First-principles data

1. UK<sub>2</sub>S<sub>4</sub> (I4/mmm, #139): HSE06 calculated minimum direct energy gap 1.32 eV, bandgap calculated with spin–orbit coupling (SOC) 0.92 eV
2. 1T-PtS<sub>2</sub>: HSE06 calculated minimum direct energy gap 1.40 eV
3. Sr4Sb2Se (I-42d): HSE06 calculated minimum direct energy gap 1.74 eV
4. PdZrS2 (P3m1): HSE06 calculated minimum direct energy gap 1.13 eV
5. InZn<sub>3</sub>PTe<sub>3</sub> (R3m, #160): r²SCAN calculated minimum direct energy gap 0.92 eV
6. AlSiCN (Pmn21): HSE06 calculated minimum direct energy gap 4.09 eV
7. AcAs (Fm-3m, #225): HSE06 calculated minimum direct energy gap 0.73 eV
8. BiAsO<sub>3</sub> (P2<sub>1</sub>3, #198): HSE06 calculated minimum direct energy gap 4.40 eV, ρ<sub>calc</sub> 6.24 g/cm^3, formation energy with respect to competing phases 33 meV/atom
9. Bi<sub>2</sub>PbMg<sub>2</sub> (P-3m1, #164): r2SCAN+rVV10 calculated minimum direct energy gap 0.61 eV
10. AlC<sub>2</sub>N (R3m, #160): HSE06 calculated minimum direct energy gap 4.23 eV, ρ<sub>calc</sub> 3.36 g/cm^3, formation energy with respect to competing phases 837 meV/atom
11. Sn<sub>4</sub>BiPTe<sub>4</sub> (I4, #79): r²SCAN calculated minimum direct energy gap 0.66 eV
12. WSeS (R3m, #160): HSE06+D3 calculated minimum direct energy gap 2.41 eV, bandgap calculated with spin–orbit coupling (SOC) 1.08 eV, ρ<sub>calc</sub> 9.19 g/cm^3, formation energy with respect to competing phases 7 meV/atom [experiment: WSeS (R3m): optical gap = 1.77 eV (film, 1 layer, 295 K, micro-photoluminescence peak); WSeS (alloy, P63/mmc): optical gap = 1.77 eV (1 layer, micro-photoluminescence peak)]
13. Rb2ZnSnTe4 (C2/c): HSE06 calculated minimum direct energy gap 1.36 eV, bandgap calculated with spin–orbit coupling (SOC) 1.18 eV
14. P-AuBr: r²SCAN calculated minimum direct energy gap 1.92 eV
15. AcPaO4 (I41/amd): HSE06 calculated minimum direct energy gap 4.27 eV
16. Cs<sub>4</sub>Hf<sub>3</sub>O<sub>9</sub> (P2<sub>1</sub>/m, #11): r²SCAN calculated minimum direct energy gap 3.76 eV
17. sulvanite NbCu<sub>3</sub>Te<sub>4</sub> (P-43m, #215): r2SCANh calculated minimum direct energy gap 2.09 eV, bandgap calculated with spin–orbit coupling (SOC) 1.54 eV, ρ<sub>calc</sub> 6.19 g/cm^3, formation energy with respect to competing phases -105 meV/atom
18. InPt<sub>2</sub>Hf<sub>2</sub>Sb (I-42d, #122): r²SCAN calculated minimum direct energy gap 1.02 eV
19. SiO2 (P-62c): r²SCAN calculated minimum direct energy gap 6.30 eV [experiment: SiO2 (P42/mnm): optical gap = 8.75 eV (single crystal, 290 K, optical absorption threshold)]
20. K₃Lu(AsO₄)₂ (P-3m1): HSE06 calculated minimum direct energy gap 5.99 eV, bandgap calculated with spin–orbit coupling (SOC) 5.85 eV
21. NF<sub>3</sub> (P6<sub>3</sub>, #173): HSE06 calculated minimum direct energy gap 9.15 eV
22. BeCN<sub>2</sub> (Cc, #9): HSE06 calculated minimum direct energy gap 3.38 eV
23. calcite-type GaBO3 (R-3c): HSE06 calculated minimum direct energy gap 6.21 eV
24. Zr<sub>3</sub>Nd<sub>2</sub>O<sub>9</sub> (P-1, #2): HSE06 (remark: 4f levels left out) calculated minimum direct energy gap 5.46 eV, bandgap calculated with spin–orbit coupling (SOC) 5.45 eV
25. Al<sub>2</sub>ZnGeN<sub>4</sub> (Pmn2<sub>1</sub>, #31): HSE06 calculated minimum direct energy gap 4.42 eV
26. zinc-blende GaN (F-43m, #216): HSE06 calculated minimum direct energy gap 3.00 eV, ρ<sub>calc</sub> 6.11 g/cm^3, formation energy with respect to competing phases 10 meV/atom [experiment: band gap = 3.3 eV (cubic), density = 6.095 g/cm³ (zincblende)]
27. ScGaO3 (I-4m2): r²SCAN calculated minimum direct energy gap 2.64 eV
28. PtGeO4 (P2/m): HSE06 calculated minimum direct energy gap 1.42 eV
29. KAlO2 (Pbca): HSE06 calculated minimum direct energy gap 5.97 eV
30. Y<sub>4</sub>BaSi<sub>3</sub>O<sub>13</sub> (P6<sub>3</sub>, #173): HSE06 calculated minimum direct energy gap 6.24 eV
31. Th3P4-type Th<sub>3</sub>As<sub>4</sub>: HSE06 calculated minimum direct energy gap 0.78 eV, ρ<sub>calc</sub> 9.52 g/cm^3, formation energy with respect to competing phases -113 meV/atom [experiment: band gap = 0.43 eV (experimental value quoted from the Gmelin handbook)]
32. Ti<sub>4</sub>Pd<sub>3</sub>CaO<sub>12</sub> (I23, #197): r²SCAN calculated minimum direct energy gap 0.81 eV